First-principles data

## CsCl-type CsBr [Pm-3m]
rev-vdW-DF2 results
theoretical electronic band gap: 4.43 eV
observed: band gap = 7.3 eV

## Pb4B2O10S [P21/c]
HSEsol results
theoretical electronic band gap: 4.14 eV
observed: band gap = 4.03 eV (monoclinic)

## ferroelectric lithium metatantalate, r2SCAN-optimized structure
HSE06 with spin-orbit coupling results
theoretical electronic band gap: 5.31 eV
observed: optical gap = 4.64 eV (single crystal, optical absorption)

## Rb4GeP4Se12 [Pca21], structure from r2SCAN with the rVV10 vdW correction
r2SCAN0 results
theoretical electronic band gap: 3.10 eV
observed: Rb4GeP4Se12 (orthorhombic): band gap = 2.0 eV

## Sr3Cu2Sc2O5S2 [I4/mmm], on the r2SCAN structure
mTASK results
theoretical electronic band gap: 3.29 eV
observed: band gap = 3.11 eV (powder, diffuse reflectance)

## A-type dipraseodymium trioxide, r2SCAN-optimized structure
G0W0@PBE results
remark: 4f levels left out
theoretical electronic band gap: 5.53 eV
observed: band gap = 3.8 eV (hexagonal)

## bismuthyl iodate [Pca21], structure from r2SCAN with the rVV10 vdW correction
G0W0@r2SCAN, plus r2SCAN's shift by spin-orbit coupling results
theoretical electronic band gap: 3.69 eV
observed: optical gap = 3.27 eV (indirect, hydrothermal photocatalyst powder, UV-vis diffuse reflectance Tauc)

## alpha-Al2O3 [R-3c]
r2SCAN results
theoretical electronic band gap: 7.19 eV
observed: band gap = 8.8 eV (α, direct)

## samarium sesquioxide [C2/m]
HSE06 results
remark: 4f levels left out
theoretical electronic band gap: 5.26 eV
observed: Sm2O3 (B-form, C2/m): optical gap = 5.04 eV (film, 298 K, UV absorption edge)

## SmK3As2S8 [C2/c], structure from r2SCAN with the rVV10 vdW correction
G0W0@r2SCAN results
remark: 4f levels left out
theoretical electronic band gap: 3.56 eV
observed: band gap = 2.2 eV (UV/vis/NIR spectroscopy)

## ZnCs2Ge3Te8 [P212121]
HSE06, corrected for spin-orbit coupling results
theoretical electronic band gap: 1.25 eV
observed: band gap = 1.07 eV (orthorhombic)

## ZnNa2Ge2Se6 [I4/mcm]
optB88-vdW results
theoretical electronic band gap: 1.14 eV
observed: ZnNa2Ge2Se6 (tetragonal): band gap = 2.36 eV